Simulation summary

Compound & Space group & Case & Functional & Remark & Bulk modulus [GPa] & measured \\
\hline
cubic WPt$_{3}$ & Pm$\bar{3}$n, no. 223 & - & EAM (force field) & doubtful: the cell is unstable against strain in DFT & 239 & - \\
triclinic Ag$_{2}$HgBr$_{2}$I$_{2}$ & P1, no. 1 & - & GFN1-xTB (tight binding) & - & 12 & - \\
cubic HfFeRhIn & F$\bar{4}$3m, no. 216 & - & MACE-MPA-0 (machine-learned potential) & - & 148 & - \\
rhombohedral IrCo$_{2}$PdGa$_{4}$ & R$\bar{3}$m, no. 166 & - & r2SCAN meta-GGA & - & 172 & - \\
orthorhombic Sc$_{4}$SbS$_{2}$ & Cmcm, no. 63 & - & DFT (PBEsol) & - & 94 & - \\
cubic CoCu$_{7}$ & Fm$\bar{3}$m, no. 225 & - & DFT (PBEsol) & not the ground state & 172 & - \\
trigonal Mg$_{3}$Cd$_{2}$ZnO$_{6}$ & P3m1, no. 156 & - & DFT (PBEsol) & - & 115 & - \\
Cr3Mo5 & Im-3m & - & SevenNet-l3i5 (machine-learned potential) & - & 230 & - \\
cubic ordered Mg$_{0.25}$Hg$_{0.75}$S & P$\bar{4}$3m, no. 215 & - & BLYP & - & 43 & - \\
tetragonal FeN & I4/mmm, no. 139 & - & PET-OMat-S (machine-learned potential) & - & 216 & FeN (P63/mmc): bulk modulus 185 GPa (single crystal, single-crystal synchrotron XRD in a diamond anvil cell) \\
Rb3SiTe3 & C2/m & on the lattice of K3SiTe3 & r2SCAN meta-GGA & - & 23 & - \\
γ-MoC & - & - & DFT (PBEsol) & - & 373 & - \\
FeSn2C6P6 & P-31m & - & r²SCAN+rVV10 & - & 28 & - \\
trigonal MgYRh$_{2}$Ga$_{2}$ & P$\bar{3}$m1, no. 164 & - & MACE-MPA-0 (machine-learned potential) & - & 89 & - \\
monoclinic ordered Ca$_{2}$Sn$_{0.5}$Ge$_{0.5}$S$_{3}$ & C2/m, no. 12 & - & SevenNet-l3i5 (machine-learned potential) & - & 53 & - \\
TiCr2Co9 & P4/mmm & - & DFT (PBEsol) & - & 274 & - \\
Ti2Cu2WRu3 & P4mm & on the lattice of Ta2Ti2WRu3 & SevenNet-0 (machine-learned potential) & - & 127 & - \\
FePd8 & I4/mmm & - & SevenNet-l3i5 (machine-learned potential) & - & 156 & - \\
Cd8Al & I4/mmm & - & DFT (PBEsol) & - & 61 & - \\
BiO2 & C2/c & - & r2SCAN meta-GGA & - & 82 & - \\
tetragonal Zr$_{2}$FeIn & P4/mmm, no. 123 & - & PET-OMat-S (machine-learned potential) & - & 104 & - \\
HfCrIr6 & P4/mmm & - & MACE-MPA-0 (machine-learned potential) & - & 306 & - \\
orthorhombic NbV$_{5}$ & Cmmm, no. 65 & - & PET-OMAD-S (machine-learned potential) & - & 159 & - \\
orthorhombic CoZn & Pmmn, no. 59 & - & DFT (PBEsol) & doubtful & 152 & - \\